DFT results

tetragonal Na5Sb4 (#139)
functional: r2SCAN+rVV10, from the optical spectrum
Drude plasma frequency: 6.96 eV

Mg2Ge (P63/mmc), wavelength: 633, thickness: 10
functional: PBEsol, from the optical spectrum
Drude plasma frequency: 5.21 eV

rhombohedral Sr4NiPt (#166), wavelength: 633, thickness: 10
functional: PBEsol, from the optical spectrum
Drude plasma frequency: 2.49 eV

cubic RhSi (rhodium monosilicide) (#221), wavelength: 633, thickness: 10
functional: PBEsol, from the optical spectrum
Drude plasma frequency: 6.90 eV
lab value: RhSi (P213): plasma energy = 1.39 eV (give or take 0.08, from 10 to 295 K, by optical reflectivity, on a single crystal)